DFT results

Formula, Symmetry, System, Theory, Remark, Result, observed
NaK2OBr, "P4/mmm, #123", -, MACE-MPA-0 (machine-learned potential), -, "c44 16.50 GPa; ν_VRH 0.246; longitudinal wave velocity of the polycrystalline aggregate 4.351 km/s; speed of sound (shear waves, polycrystal) 2.527 km/s; Debye temperature from elastic wave velocities 280.7 K", -
CdInBiTe, R3m, -, LDA, -, volume per atom 34.5 Å³ per atom, -
ZnGeN2, I-42d, "+1% biaxial strain in the (001) plane, other dimensions held", N12, -, strain energy E_s 2.503 meV atom⁻¹; ⟨σ_∥⟩ (tension positive) 3.784 GPa, -
wurtzite aluminium antimonide, -, under biaxial strain of -1.5% in the (0001) plane, GGA-PBEsol, without LO-TO splitting, highest-frequency Γ mode without LO–TO splitting 325 1/cm, unstrained AlSb (F-43m): highest zone-centre phonon = 319 cm⁻¹ (infrared reststrahlen reflectivity)
AlCuCa, "P4/nmm, #129", -, r²SCAN+SOC, -, volume per atom 20.7 Å³ per atom, -
Cu2CrO2, P-3m1, -, HSE, not the ground state, calculated energy band gap 0.00 eV, -
Cd3Hg2Se5, R3m, +0.5% biaxial strain in the (10-10) plane, PBEsol+D3(BJ), -, strain energy E_s 0.316 meV atom⁻¹; ⟨σ_∥⟩ (tension positive) 0.301 GPa, -
TlCs4I4Cl, "I4, #79", -0.8% uniaxial deformation along [100], DD-RSH-CAM, -, calculated energy band gap 6.12 eV, -
Zn3BeTe4, "I-42m, #121", under biaxial strain of +1% in the (001) plane, GGA-PBEsol, -, volume per atom 26.5 Å³ per atom, -
ordered CdI1.5Cl1.5, "C2, #5", under biaxial strain of +1% in the (001) plane, HSE, -, calculated energy band gap 3.35 eV, -
1T-titanium(IV) telluride, -, using the TaTe2 cell parameters, rVV10, without LO-TO splitting, highest-frequency Γ mode without LO–TO splitting 250 1/cm, -
ordered Al1.5Ga0.5NP, "Cmm2, #35", -, r²SCAN+SOC, doubtful: it includes the strain energy of another functional's geometry, enthalpy of formation -0.74 eV/atom, -
HgCu2GeSe2Te2, "Fmm2, #42", under biaxial strain of +1.6% in the (010) plane, GGA-PBEsol, -, volume per atom 25.8 Å³ per atom, -
B3N2P, "I-4m2, #119", at 20 GPa, rSCAN, -, volume per atom 7.1 Å³ per atom, -
AlGaYLa, "F-43m, #216", -, GGA-PBEsol, -, Debye temperature from elastic wave velocities 297.7 K, -
AgNi4La, "F-43m, #216", -, GGA-PBEsol, -, K_0 141 GPa, -